Computed values

* Ba3WO6 (space group I4/m): DFT-HSE06 computed E_gap 4.16 eV
* HfPtAl (space group P-62m): DFT-r2SCAN net spin moment 0.00 Bohr magnetons per atom
* RbLiMnO2 (space group I-4m2), start: HSE06: spin-polarised G0W0 from HSE06 (with PBE+U's spin-orbit coupling added) fundamental gap from one-shot GW on top of HSE06 including spin–orbit effects 3.41 eV, exchange splitting of the conduction band minimum from G0W0 on top of HSE06 including spin-orbit coupling 0.00 eV, HSE06+G0W0+SOC energy of the lowest empty d level relative to the conduction band minimum 1.96 eV
* Ta2ReCo (space group Fm-3m): DFT-r2SCAN mean atomic volume 15.5 Å^3/atom
* W2O3Cl4 (space group C2/m): r2SCAN+rVV10 modulus of elasticity in shear 22 GPa, modulus of elasticity 56 GPa
* antifluorite Mg2Ge: DFT-HSE06 computed minimum direct band gap 1.75 eV [experimental value: smallest direct gap = 1.64 eV (antifluorite, E0 transition at k = 0, tentative assignment, electroreflectance)]
* Ir3PdP (space group I4/mmm): DFT-r2SCAN mean atomic volume 14.6 Å^3/atom
* NaSrFeRhO6 (space group R3): r2SCAN+U mean atomic volume 11.5 Å^3/atom
* SiC (space group P-3m1), spin polarization neglected: DFT-PBE mean atomic volume 10.8 Å^3/atom [experimental value: SiC (R3m): volume = 10.33 Å³/atom (diffraction)]
* Li2SiO3 (space group C2/m): r2SCAN0 formation energy from the elements -2.72 eV atom⁻¹ [experimental value: Li2SiO3 (Cmc21): formation enthalpy = -1648.1 kJ/mol (298 K)]
* Rb2Li3AlS4 (space group C222): DFT-PBE crystallographic density Dx 2.53 g/cm^3, formation energy ΔEcp relative to the most competing phases -38 meV per atom, cohesion energy 3.56 eV atom⁻¹
* MnTiO4 (space group I41md): PBE+U maximum local magnetic moment 2.72 μ_B, magnetization 0.57 T, E(lowest non-FM order) − E(FM) 2 meV per magnetic atom
* β-MgAgSb (space group P4/nmm): r2SCAN+rVV10 formation energy from the elements -0.23 eV atom⁻¹
* Sc2O2S (space group P63/mmc): r2SCAN+rVV10 crystallographic density Dx 3.81 g/cm^3, formation energy ΔEcp relative to the most competing phases -46 meV per atom, cohesion energy 6.83 eV atom⁻¹
* Sc6Ta3N7 (space group R-3m): DFT-r2SCAN net spin moment 0.00 Bohr magnetons per atom
* Hf2ReMn (space group Fm-3m): DFT-PBEsol mean atomic volume 16.4 Å^3/atom
* Hf8B3Te6 (space group R-3m): r2SCAN+rVV10 mean atomic volume 20.9 Å^3/atom
* Lu2ReC2 (space group Pnma): DFT-r2SCAN crystallographic density Dx 12.11 g/cm^3, cohesion energy 6.87 eV atom⁻¹, electronic DOS g(EF) 0.32 per eV per atom
* Mn6Pt9Ga4 (space group P-4m2): DFT-r2SCAN (remark: the magnetic order is undecided) maximum local magnetic moment 4.07 μ_B, magnetization 0.00 T, Fermi-level spin polarization magnitude 0.0 %, E(lowest non-FM order) − E(FM) -50 meV per magnetic atom
* BaNiBi3 (space group P63/mmc): DFT-r2SCAN net spin moment 0.00 Bohr magnetons per atom
* Rb2HgPdF6 (space group Fm-3m): DFT-r2SCAN mean atomic volume 17.3 Å^3/atom
* BaNi5Sb3 (space group Cmcm): DFT-r2SCAN crystallographic density Dx 8.02 g/cm^3, formation energy ΔEcp relative to the most competing phases 12 meV per atom, cohesion energy 4.04 eV atom⁻¹, electronic DOS g(EF) 0.55 per eV per atom
* SrIr4B4 (space group P42/n): DFT-r2SCAN mean atomic volume 13.0 Å^3/atom
* BaHfF6 (space group R-3): DFT-r2SCAN formation energy from the elements -4.19 eV atom⁻¹